Calculated properties

chalcostibite copper antimony disulfide(100) slab, slab thickness = 9.0 Å
functional: DFT (PBEsol)
theoretical band gap: 0.32 eV
lab value: CuSbS2 (Pnma): band gap = 1.5 eV (direct, p-type)

ordered AlP0.2As0.8(100) slab [Imm2, orthorhombic], slab thickness = 8.0 Å
functional: r2SCAN meta-GGA
theoretical band gap: 1.53 eV

Ruddlesden–Popper Cs2CdCl4 [I4/mmm], (100) surface, 10.8 Å film
functional: HSE06 hybrid DFT
theoretical band gap: 4.43 eV
lab value: Cs2CdCl4 (Ruddlesden-Popper n=1, I4/mmm): optical gap = 4.91 eV (nanostructure, 11 nm, diffuse reflectance UV-vis)

InGaS2 [R3m], sheet, 4 layers
functional: PBE0@PBE
theoretical band gap: 2.33 eV

TaW, slab model of the (100) surface, thickness of about 11 Å, with substitution of the outermost Ta by Mo
functional: DFT (PBEsol)
theoretical band gap: 0.00 eV

C4NbW3(100) slab [Imm2, orthorhombic], slab thickness = 7.4 Å
functional: DFT-LDA
theoretical band gap: 0.00 eV

In2GaAs3 [I-4m2], (100) surface, 6.3 Å film
functional: optB88-vdW
theoretical band gap: 0.34 eV

CSSiZn [R3m, rhombohedral]
functional: PBE+D3(BJ)
theoretical band gap: 0.90 eV

FeNiTe2 [P-3m1], (11-20) surface, 5.8 Å film
functional: DFT (PBE)
remark: doubtful
theoretical band gap: 0.00 eV

lutetium diboride (LuB2), slab model of the (11-20) surface, thickness of about 10 Å, with substitution of the outermost Lu by Y
functional: DFT-LDA
theoretical band gap: 0.00 eV

ordered CdS0.5Se0.5(110) slab [P4/mmm, tetragonal], slab thickness = 5.5 Å
functional: r2SCAN+rVV10
theoretical band gap: 1.08 eV

Hf4Sn2SiGeO16 [P-4m2]
functional: HSE06@PBE
theoretical band gap: 4.98 eV

Ni3C [R-3c], (10-10) surface, 5.2 Å film
functional: r2SCAN meta-GGA
theoretical band gap: 0.00 eV

Ni7RuSi4(100) slab [C2/m, monoclinic], slab thickness = 10.1 Å
functional: DFT (PBE)
theoretical band gap: 0.00 eV

In2Pd, slab model of the (010) surface, thickness ≈ 7 Å, indexed as {100} in the underlying tetragonal cell, Ga substituted for the outermost In
functional: r2SCAN meta-GGA
theoretical band gap: 0.00 eV

antimony telluride (Sb2Te3) [R-3m, rhombohedral], 2D sheet, number of layers: 2
functional: optB88-vdW
theoretical band gap: 0.46 eV
lab value: bulk Sb2Te3 (rhombohedral, R-3m): band gap = 0.3 eV

hexagonal Gd2O3 [P-3m1], (0001) surface, 5.8 Å film
functional: DFT (PBEsol)
theoretical band gap: 2.92 eV
lab value: bulk Gd2O3 (bixbyite, Ia-3): band gap = 5.3 eV

AlGa2P3 [P3m1, trigonal]
functional: HSE06@PBE
theoretical band gap: 2.21 eV

GeSb2Se4 [R3m, rhombohedral]
functional: HSE06 hybrid DFT
remark: doubtful: the step to a band edge, which was taken from another method's bands, may not hold here
theoretical band gap: 0.34 eV

Ag2Al5 [R-3m], (11-20) surface, 7.2 Å film
functional: DFT (PBEsol)
theoretical band gap: 0.00 eV

L10 NiPd(110) slab, slab thickness = 3.8 Å
functional: DFT (PBE)
theoretical band gap: 0.00 eV

RbBiO2 [C2/c], (001) surface, 7.6 Å film
functional: HSE06 hybrid DFT
theoretical band gap: 3.09 eV

AlN4Sc2Y [I4/mmm, tetragonal]
functional: HSE06 hybrid DFT
theoretical band gap: 1.37 eV

gallium dichloride (GaCl2) [Pnna, orthorhombic], (001) face, slab thickness = 14.2 Å
functional: HSE06@PBE
theoretical band gap: 4.73 eV

PtS4Sn, 2D sheet
functional: RPBE
theoretical band gap: 1.30 eV

K4P2Zn [R-3m, rhombohedral]
functional: HSE06 hybrid DFT
theoretical band gap: 1.58 eV

Ba2H3NO6 [P-62m, hexagonal]
functional: HSE06@PBE
theoretical band gap: 4.76 eV

zirconium silicate (ZrSiO4) [I41/amd, tetragonal], (110) face, slab thickness = 9.4 Å
functional: PBE0@PBE
theoretical band gap: 7.04 eV
lab value: bulk ZrSiO4 (I41/amd): band gap = 7.1 eV (estimate from synchrotron-excited luminescence spectra)

TaWO4 [Cmmm], (010) surface, 3.6 Å film
functional: DFT (PBEsol)
theoretical band gap: 0.00 eV

B2BeMg2O6 [Pnn2, orthorhombic]
functional: HSE06@PBE
theoretical band gap: 7.73 eV

ordered Cd0.5Zn0.5Se [Pmc21, orthorhombic]
functional: r2SCAN meta-GGA
theoretical band gap: 1.42 eV
lab value: Cd0.5Zn0.5Se (alloy, F-43m): band gap = 2.1 eV (experimental value quoted from Adachi's 2009 compilation)

In4GaAs5 [Imm2], (100) surface, 8.6 Å film
functional: DFT (PBEsol)
theoretical band gap: 0.90 eV
lab value: Ga0.2In0.8As (alloy, F-43m): band gap = 0.51 eV (film, 300 K, direct; epitaxial single crystal on (100) GaAs, n = 1e17-1e18 cm-3, electroreflectance)